DFT results

Q: What does HSE06 give for the (100) surface of Zr4CoPt (I422) (6.5 Å film) (remark: doubtful: it includes the strain energy of another functional's geometry)?
A: The surface energy γ is 1.89 J/m2.

Task: estimate the PBEsol result for a neutral Mo monovacancy (next to 12 Fe and 4 Mo) in Fe$_8$Mo$_3$Sc (#156) (36-atom supercell, elemental reference states) (remark: doubtful).
Answer: formation energy E$_f$ 3.27 eV

Q: What does HISS+SOC give for a (100)-oriented BiBaS$_2$F surface (#129) (slab thickness = 10.5 Å)?
A: The ionization energy is 4.89 eV.

Measurements on NbLaO4 (C2/c) find a band gap of 4.35 eV (monoclinic fergusonite, powder, UV-vis diffuse reflectance).
Task: estimate the r2SCAN50 result for fergusonite NbLaO$_4$ (#15).
Answer: calculated widest gap in the density of states around E$_F$ 8.720 eV and calculated E$_{gap}$ (HOMO-LUMO) 8.720 eV

Task: estimate the HISS result for a (100)-oriented Co$_2$SrN$_2$ surface (#140) (slab thickness = 6.0 Å).
Answer: calculated E$_g$^dir 1.035 eV

Q: What does MACE-MPA-0 (machine-learned potential) give for a (001)-oriented rock-salt NpS surface (slab thickness = 8.1 Å)?
A: The surface energy γ is 0.83 J/m2.

Task: estimate the LDA result for a film, in (100) orientation, of TaSiP (roughly 8 angstroms thick, using the ordered phase's crystallographic axes, outermost tantalum atoms replaced by niobium).
Answer: D(E) averaged from about 0.2 eV below to about 0.2 eV above E$_F$ 0.441 states/eV per atom

Task: estimate the HSE06 result for In substituting for Ti (site 3 of 3) in PbTi3O7 (P21/m) (1 in 12).
Answer: calculated E$_{gap}$ (HOMO-LUMO) 0.000 eV

Task: estimate the r2SCAN result for a neutral Pd antisite on the Si site in Pd$_3$Mg$_2$Si (#166) (supercell of 24 atoms).
Answer: avg. 1NN radial relaxation around the defect (+ outward, − inward) 0.149 angstrom and largest displacement of a host atom 0.199 angstrom

Task: estimate the HSE06 result for a film, in (100) orientation, of Ni$_3$Sr$_2$ (about 8 Å thick, with europium in place of the outermost strontium) (remark: doubtful: the cells may be in different spin or electronic states, so their differences needn't come from the stated change).
Answer: D(E) averaged from about 0.2 eV below to about 0.2 eV above E$_F$ 0.304 states/eV per atom

Task: estimate the HSE06 result for NiPt$_4$RuSi$_4$ (#6).
Answer: calculated E$_{gap}$ 0.00 eV

Measurements on undoped SnCa2S4 (orthorhombic) find a band gap of 2.32 eV.
Q: What does r2SCAN give for a neutral Sn antisite on the Ca site (5-fold site) in SnCa$_2$S$_4$ (#40) (supercell of 28 atoms)?
A: The calculated widest gap in the density of states around E$_F$ is 2.443 eV and the calculated E$_{gap}$ (HOMO-LUMO) is 2.443 eV.